Simulation summary

| crystal | symmetry | case | experimental value | functional | remark | result |
|---|---|---|---|---|---|---|
| MnO2 | P42nm | - | MnO2 (P42/mnm): volume = 9.25 Å³/atom (diffraction) | PBE | - | mean atomic volume 9.4 A^3/atom |
| Ni4Cu5Sn3 | P3m1 | - | - | PET-OMat-S (machine-learned potential) | - | lowest q = 0 optical phonon frequency ν_opt (minus sign if imaginary) 43.85 cm^-1 |
| CsCl-type lithium auride | - | - | - | PBE+D3 | without LO-TO splitting | highest-frequency Γ mode without LO–TO splitting 377 cm^-1 |
| trigonal ZrSiC₂ | P3m1, no. 156 | - | - | PBEsol | doubtful | conduction-band effective mass 0.82 mₑ |
| tetragonal HfTi₂CN₂ | I4/mmm, no. 139 | - | - | SCAN | - | electronic density of states near the Fermi level (within about 0.2 eV) 0.355 states/eV per atom |
| tetragonal Ti₂ZrN₃ | I4/mmm, no. 139 | (001) in-plane biaxial strain of +1% | - | PBEsol | - | out-of-plane strain normal to (001) -0.414 % |
| trigonal SnHfS₂Se₂ | P3m1, no. 156 | [112̄0] axis strained uniaxially by -2.25% | - | SevenNet-l3i5+D3(BJ) (machine-learned potential) | - | mean atomic volume 23.7 A^3/atom |
| tetragonal AgNi₂Ca₅ | I4/mcm, no. 140 | - | - | PBE | - | net magnetization 0.00 μB per atom |
| tetragonal Al₂InN₂As | I4̄m2, no. 119 | - | - | rev-vdW-DF2 | - | electronic density of states near the Fermi level (within about 0.2 eV) 0.171 states/eV per atom |
| CsGeClI2 | Pmmm | - | - | PET-OMAD-S (machine-learned potential) | - | compression modulus 21 GPa |
| triclinic Hf₄La₂LiNaO₁₂ | P1, no. 1 | - | - | PBEsol+U | doubtful | conduction-band effective mass 0.79 mₑ |
| Sc3AlN4 | P-43m | +0.75% uniaxial strain along [110] | - | GW (G0W0 from PBE) | - | theoretical VBM–CBM gap 3.48 eV |
| trigonal ZnMgO₂ | P3m1, no. 156 | (0001) in-plane biaxial strain of +1.2% | - | PBE | - | lowest q = 0 optical phonon frequency ν_opt (minus sign if imaginary) 136.0 cm^-1; average electronic part of the relative permittivity 3.801; isotropically averaged refractive index n(λ → ∞) 1.950 |
| copper(I) bromide-IV | - | (001) in-plane biaxial strain of +1.5% | unstrained CuBr (F-43m): volume = 23.09 Å³/atom (diffraction) | PBE+D3(BJ) | doubtful: the cell may not be fully relaxed | mean atomic volume 21.1 A^3/atom |
| In3GaSe3S | P3m1 | - | - | PBE+D3(BJ) | - | elastic constant C13 12.85 GPa; elastic constant C33 34.63 GPa; elastic constant C44 9.97 GPa; νH 0.264 |
| β-quartz silica | - | +3% equibiaxial strain in (0001), other strain components zero | SiO2 (amorphous): electron mass = 0.5 m_e (film, tunnelling effective mass, thermally grown thin oxide, Fowler-Nordheim tunnelling) | PBEsol | - | conduction-band effective mass 0.51 mₑ |
| L21 Ni₂MnSi | - | - | - | LDA | - | electronic density of states near the Fermi level (within about 0.2 eV) 0.705 states/eV per atom; avg. Fermi velocity vF 3.744 10⁵ m/s; spin polarization P close to the Fermi level -30.47 %; maximum site-projected spin moment 3.163 Bohr magnetons |
| Mo2Si5C7 | R3m | at 4 GPa | - | PBE | - | electronic density of states near the Fermi level (within about 0.4 eV) 0.263 states/eV per atom |
| rhombohedral AlHf₅SiC₃ | R3m, no. 160 | - | - | PBEsol | - | heat of formation -0.86 eV/atom |
| triclinic KRbAs₂F₁₂ | P1̄, no. 2 | - | - | AM05 | - | harmonic mean of the directional hole effective masses 5.385 mₑ |
| Ta2Si3C3Sn2 | R3m | - | - | rev-vdW-DF2 | - | density ρ 7.657 g/cm³; mean nearest-neighbour (NN) spacing 2.092 angstrom; a-axis length 3.151 angstrom; cell length c 54.44 angstrom; mean radius of the first coordination shell around the tantalum site 2.656 angstrom |
| trigonal Ga₃AlPb₄Si₄H₄ | P3m1, no. 156 | - | - | MACE-MPA-0 (machine-learned potential) | doubtful: it relaxed to a cell whose proportions differ from the given one's by over 8% | mean atomic volume 19.7 A^3/atom |
| monoclinic AlGa₂ScN₄ | Pm, no. 6 | [010] axis strained uniaxially by -1% | - | revPBE | - | conduction-band effective mass 0.27 mₑ |
| TaSi3C2Ge2 | P3m1 | at 6 GPa | - | rev-vdW-DF2 | - | a-axis length 2.977 angstrom; cell length c 14.81 angstrom; density ρ 6.347 g/cm³; mean nearest-neighbour (NN) spacing 2.118 angstrom; mean radius of the first coordination shell around the tantalum site 2.092 angstrom |